Formula & Space group & Case & Functional & Remark & Result & experimental value \\
\hline
Li$_{6}$S$_{2}$HBr & C2 & - & LDA & - & theoretical min. direct gap 3.645 eV & - \\
Ag$_{4}$TiS$_{4}$ & I$\bar{4}$2m & - & PBEsol & doubtful & CBM effective mass 0.91 m₀ & - \\
CsCl-type nickel monoaluminide & - & - & PET-OMAD-S (machine-learned potential) & - & bulk modulus K 156 GPa & bulk modulus = 166 GPa \\
Ga3NAs2 & P3m1 & - & PBEsol & - & bulk modulus K 83 GPa & - \\
A15 Mo3Os & Pm-3n & +2.4% biaxial strain in the (001) plane, other dimensions held & PBE & - & mean density of states in a window of roughly ±0.2 eV centred on E$_{F}$ 1.083 states/eV per atom & - \\
Heusler TiRu2Al & Fm-3m & - & LDA & - & a-axis lattice constant 5.984 Å; volumetric mass density 8.587 g/cm³; mean nearest-neighbour (NN) spacing 2.591 Å & - \\
WMoCo6 & P-6m2 & - & EAM (force field) & - & lowest zone-center optical phonon frequency (negative if imaginary) -89.96 cm^-1 & - \\
rubidium nickel chloride (RbNiCl$_{3}$) & P6$_{3}$/mmc & uniaxial [0001] strain of +1% & PBE & - & mean atomic volume 26.2 Å³ per atom & unstrained RbNiCl3 (P63/mmc): volume = 24.74 Å³/atom (diffraction) \\
ordered GaTe$_{0.25}$Se$_{0.25}$S$_{0.5}$ & P3m1 & - & rVV10 & - & a-axis lattice constant 3.841 Å; cell parameter along the c axis 15.91 Å; volumetric mass density 4.489 g/cm³; mean nearest-neighbour (NN) spacing 2.479 Å; minimum distance from S to its nearest neighbors 2.430 Å; maximum distance from S to its first-shell neighbors 2.434 Å & - \\
CaCdCo$_{4}$O$_{8}$ & F$\bar{4}$3m & - & HSE06 & - & theoretical VBM–CBM gap 3.66 eV & - \\
Ti$_{2}$Pt$_{2}$AlP & R3m & - & PET-OMat-S (machine-learned potential) & - & mean atomic volume 17.5 Å³ per atom & - \\
ordered Hf$_{0.5}$Zr$_{0.5}$O$_{2}$ & P$\bar{4}$m2 & - & LDA & - & lowest zone-center optical phonon frequency (negative if imaginary) 111.2 cm^-1; mean electronic dielectric constant ε$_{∞}$ 5.405 & - \\
NbMoAl6 & P4/mmm & at 16 GPa & SevenNet-0 (machine-learned potential) & - & mean atomic volume 14.2 Å³ per atom & - \\
HfMoCo2Si2 & Pmc21 & +1.5% biaxial strain in the (001) plane, other dimensions held & PET-MAD-S 1.6 (machine-learned potential) & - & E(ε) − E(0) 8.406 meV atom⁻¹; average in-plane stress (tensile positive) 6.610 GPa & - \\
ordered GaSe$_{0.5}$S$_{0.5}$ & Pmn2$_{1}$ & - & PBE & - & mean atomic volume 25.5 Å³ per atom & - \\
Ag$_{3}$SeS$_{2}$ & P4/mmm & - & MACE-MPA-0 (machine-learned potential) & - & mean atomic volume 18.5 Å³ per atom & - \\
Cs3TiF7 & P4/mbm & +2.4% biaxial strain in the (001) plane & PET-MAD-S 1.6 (machine-learned potential) & - & mean atomic volume 20.7 Å³ per atom & unstrained Cs3TiF7 (P4/mbm): volume = 20.60 Å³/atom (diffraction) \\
vanadium(III) oxybromide (VOBr) & - & 2D form, constrained to the TiOBr lattice & PBEsol & - & mean density of states in a window of roughly ±0.2 eV centred on E$_{F}$ 0.884 states/eV per atom; spin polarization ratio near the Fermi energy 99.55 % & - \\
Au$_{7}$Ag$_{3}$Sn$_{2}$Bi$_{3}$ & P3m1 & - & PET-OMAD-S (machine-learned potential) & - & mean atomic volume 22.3 Å³ per atom & - \\
TiSi$_{5}$N$_{8}$ & I$\bar{4}$ & - & PET-MAD-S 1.6 (machine-learned potential) & - & bulk modulus K 238 GPa & - \\
Mn2CrCo & Pmm2 & - & LDA & doubtful: it includes the strain energy of another functional's geometry & enthalpy of formation 0.03 eV per atom & - \\
GaAl$_{5}$P$_{6}$ & P3m1 & - & HSE06@PBE & - & theoretical min. direct gap 2.952 eV & - \\
AlV$_{3}$O$_{6}$ & Pm & - & SevenNet-l3i5 (machine-learned potential) & doubtful: it relaxed to a cell whose proportions differ from the given one's by over 8% & G$_{H}$ 50.53 GPa; Young's modulus (Voigt–Reuss–Hill average) 137.1 GPa; VRH Poisson's ratio 0.357; polycrystalline longitudinal elastic wave velocity v$_{l}$ 7.349 km s⁻¹; aggregate shear-wave velocity V$_{S}$ 3.466 km s⁻¹; Debye temperature from elastic wave velocities 524.0 K & - \\
Be2ZnCdO4 & Pm & - & PBEsol & doubtful & hole effective mass (harmonic mean over directions) 0.953 m₀ & - \\
manganese tungsten oxide (MnWO₄) & P2/c, #13 & spins ferromagnetic & r2SCAN & - & magnetic moment per atom 0.83 μB per atom & - \\
zincblende boron phosphide & - & -1.5% [111] uniaxial strain, lateral dimensions fixed & PBEsol & - & mean nearest-neighbour (NN) spacing 1.936 Å; minimum distance from P to its nearest neighbors 1.936 Å; maximum distance from P to its first-shell neighbors 1.952 Å & - \\
luzonite-type In$_{0.75}$Ga$_{0.25}$As & P$\bar{4}$3m & - & PET-OMat-S (machine-learned potential) & - & G$_{H}$ 26.94 GPa; Young's modulus (Voigt–Reuss–Hill average) 68.67 GPa; elastic constant C$_{11}$ 74.72 GPa; elastic constant C$_{12}$ 38.73 GPa; elastic constant C$_{44}$ 35.31 GPa; VRH Poisson's ratio 0.274 & - \\
t-hafnia & - & -2% (001) biaxial strain & PET-OMAD-S (machine-learned potential) & - & lowest zone-center optical phonon frequency (negative if imaginary) 111.1 cm^-1 & - \\
litharge-type tin monoxide & - & - & LDA & - & mean density of states in a window of roughly ±0.2 eV centred on E$_{F}$ 0.052 states/eV per atom & - \\
ZrHfSiGe & Pm & - & PBEsol & - & mean atomic volume 17.5 Å³ per atom & - \\
lithium scandate (LiScO$_{2}$) & P4$_{1}$2$_{1}$2 & - & rigid-ion Morse (force field) & - & mean atomic volume 13.5 Å³ per atom & - \\
Ba$_{2}$MgF$_{6}$ & P$\bar{3}$m1 & - & PBE & - & theoretical min. direct gap 5.576 eV & - \\